First-principles data

formula  space group  system  method  remark  volume [Å³ per atom]  lab value
Zn4Se3S  Pm-3m  -  DFT-LDA  -  17.3  -
ordered Hg0.5Zn0.5Se  R3m, #160  -  r2SCAN meta-GGA  -  26.0  -
MoAg  Cmmm, #65  biaxially strained by -0.8% in the (001) plane  DFT (PBEsol)  -  15.6  -
ordered MoS0.5SeTe0.5  P3m1, #156  at 6 GPa  PET-OMAD-S+D3(BJ) (machine-learned potential)  -  17.8  -
Cd4HgSe5  I-4  -  Stillinger-Weber (force field)  -  27.8  -
1T-HfSe2  -  uniaxial strain ε = -1% along [11-20]  PBE+D3(BJ)  -  24.0  -
orthorhombic ZnGeN2  Pna2_1, #33  biaxially strained by -0.5% in the (100) plane  DFT (PBE)  -  11.7  unstrained ZnGeN2 (Pna21): volume = 11.40 Å³/atom (diffraction)
RhCo4Ni2  R3m, #160  biaxially strained by -1.5% in the (0001) plane  PET-OMat-S (machine-learned potential)  -  11.1  -
ordered Hf0.25Zr0.5Ti0.25O2  Pm, #6  -  PET-OMat-S+D3(BJ) (machine-learned potential)  -  11.3  -
PdSe  P42/m  -  DFT (PBEsol)  -  19.5  PdSe (P42/mbc): volume = 19.50 Å³/atom (153 K, diffraction)
Ni3Fe  C2/m  -0.5% biaxial strain in the (001) plane  MACE-MPA-0 (machine-learned potential)  -  11.1  unstrained Ni3Fe (Pm-3m): volume = 11.14 Å³/atom (diffraction)
Al4NSb3  Cmmm, #65  -  DFT-LDA  doubtful: it relaxed to a cell whose proportions differ from the given one's by over 8%  18.6  -
NbS2  P-3m1, #164  biaxially strained by +3% in the (0001) plane  PBE+D3(BJ)  -  19.0  -
NbP  P-6m2, #187  biaxially strained by -0.75% in the (0001) plane  PET-MAD-S 1.6 (machine-learned potential)  -  15.8  -
WCrP4  Cm, #8  -  MACE-MPA-0 (machine-learned potential)  -  14.0  -
Al4NPAs2  Cm, #8  -  PET-OMat-S (machine-learned potential)  -  18.9  -